Calculated properties

DFT-HSE06 gives the (100) surface of SrO3 (Aea2) (8.8 Å film) a calculated smallest direct gap of 4.432 eV.
r²SCAN+SOC predicts that the (110) surface plane of Ba<sub>4</sub>AsSe<sub>2</sub> (Cmcm, No. 63) (8.7 Å film) (remark: doubtful: the gap is so narrow that the bands may be crossed or inverted) has a calculated smallest direct gap of 0.187 eV.
r²SCAN+SOC predicts that Cu<sub>3</sub>SiTe<sub>4</sub> (I-42m, No. 121) has a density of states within about 0.4 eV of the Fermi level of 0.415 states/eV per atom.
PBEsol+DMFT predicts that a lead substitutional on molybdenum (Pb<sub>Mo</sub>) (site 4 of 4) in Mo<sub>15</sub>Co (Pm-3m, No. 221) (1 in 30) has a largest lasting moment of a d shell in the paramagnet of 1.128 μB and a largest instantaneous moment of a d shell of 1.762 μB.
r²SCAN+D3(BJ)-ATM predicts that the (110) surface plane of CaYCu<sub>2</sub>Ga<sub>4</sub> (Amm2, No. 38) (8.9 Å film) has a work function of 3.32 eV.
DFT-r2SCAN gives the (110) surface plane of Nb<sub>5</sub>Te<sub>4</sub> (I4/m, No. 87) (21.8 Å film) a mean distance to the nearest neighbour of 2.790 Å, a distance between the film's outermost nuclei of 19.75 Å and a shortest distance between two atoms of 2.638 Å.
TASK predicts that a neutral Mg vacancy (site 2 of 3) in Mg5Ni3O8 (R-3m) (32-atom cell) has a calculated widest gap near the Fermi level of 1.540 eV and a calculated gap between filled and empty levels of 0.000 eV.
DFT (LDA) predicts that a sheet of Pb2GeBr6 (P-31m) (4 layers) has an ionization energy of 6.45 eV.
r²SCAN+D3(BJ)-ATM predicts that a neutral vacant cadmium site (Va<sub>Cd</sub>) (site 2 of 5) in ordered Cd<sub>0.875</sub>Hg<sub>0.125</sub>S<sub>0.875</sub>Se<sub>0.125</sub> (Cm, No. 8) (32-atom cell) (remark: doubtful: the cell isn't fully relaxed) has a net spin moment of the cell of 0.767 μB and a largest spin moment on one atom of 0.147 μB.
DFT-HSE06 predicts that dilithium tungstate-IV has a volume of 10.4 Å³/atom. When it is measured, the volume is 10.36 Å³/atom (diffraction).
PBEsol+DMFT predicts that FeCo<sub>3</sub>Ni<sub>3</sub> (I4mm, No. 107) has a largest lasting moment of a d shell in the paramagnet of 2.099 μB and a largest instantaneous moment of a d shell of 2.546 μB.
DFT (LDA) predicts that Pb substituting for Ga in ScAg2GaS4 (I-4) (1 in 5) has a net spin moment of the cell of 0.962 μB and a largest spin moment on one atom of 0.088 μB.